Computed values

[MACE-MPA-0 (machine-learned potential)] CsCuK₄O₂Se in P4/mmm (remark: without LO-TO splitting): ω_max(Γ) = 625 cm⁻¹
[DFT-LDA] Ag₂Cu₃Ir in P3̄m1: DOS within ~0.2 eV of E_F = 0.516 states/eV per atom
[HSE06 hybrid DFT] HLiSZn in R3̄m: electron band mass = 0.69 m_e
[r2SCAN meta-GGA] Mg₂SiO₄ (dimagnesium silicate) in Fd3̄m: cell volume per atom = 9.4 Å³ per atom [measured: volume = 9.36 Å³/atom (diffraction)]
[BEEF-vdW] Au₂CdF₈ in C2/m (remark: doubtful): electron band mass = 1.52 m_e
[HSE06 hybrid DFT] chalcopyrite AgGaS2 in I-42d, +1.5% biaxial strain in the (110) plane: lattice parameter a = 5.777 Å, lattice parameter c = 10.62 Å, density = 4.531 g/cm³, mean NN distance = 2.367 Å, min. Ag–1NN distance = 2.574 Å, longest center-to-vertex distance in the Ag coordination polyhedron = 2.598 Å [measured: unstrained AgGaS2 (I-42d): a = 5.763, c = 10.313 Å (single crystal, 298 K, X-ray diffraction); unstrained AgGaS2 (chalcopyrite, I-42d): density = 4.72 g/cm³ (X-ray)]
[DFT (PBEsol)] Sr5Se2S2Te in Cm (remark: doubtful): electron band mass = 0.38 m_e
[DFT (PBEsol)] HfN₂OZr in I4mm: cell volume per atom = 17.4 Å³ per atom
[r2SCAN meta-GGA] LiLaYC3O9F in P3m1: mean electronic dielectric constant ε_∞ = 3.014, polarization-averaged long-wavelength refractive index = 1.736, birefringence Δn (n_e − n_o) = -0.178
[DFT (PBEsol)] CuN₂Sr₂ in I4/mmm: DOS within ~0.2 eV of E_F = 0.738 states/eV per atom, shear modulus (VRH average) = 37.27 GPa, E_VRH = 96.22 GPa, c11 = 123.0 GPa, c12 = 51.52 GPa, c13 = 41.44 GPa
[DFT (PBEsol)] Ta2MoN3 in R32, -1% uniaxial strain along [0001]: DOS within ~0.2 eV of E_F = 0.378 states/eV per atom, total energy per atom referenced to zero strain = 2.309 meV/atom, uniaxial tensile stress (negative in compression) = -6.989 GPa
[mBJ] InRbS₂ in I4̄m2: directionally averaged hole effective mass (harmonic mean) = 1.657 m_e
[DFT (PBEsol)] ordered Sr₁.₅Ca₀.₅Li in P4/mmm: lowest zone-centre optic mode frequency (negative when imaginary) = 48.44 cm⁻¹, phonon contribution to the basal-plane electrical resistivity at 300 K = 19.11 μΩ cm, phonon resistivity ρ_ph parallel to c at T = 300 K = 23.98 μΩ cm, EPC constant λ = 0.245, 300 K electron mean free path = 10.91 nm
[rev-vdW-DF2] TaSe2 in R-3m, +1.12% shear strain between [1-100] and [11-20]: DOS within ~0.2 eV of E_F = 0.556 states/eV per atom, ⟨v_F⟩ = 4.847 10⁵ m/s, total energy per atom referenced to zero strain = 0.484 meV/atom, tangential stress = 0.597 GPa
[DFT (PBEsol)] As₂Ga₂NSb in Imm2 (remark: without LO-TO splitting): ω_max(Γ) = 371 cm⁻¹
[r2SCAN+rVV10] CoIr₃S₄Sb₄ in R3: formation energy per atom = -0.58 eV atom⁻¹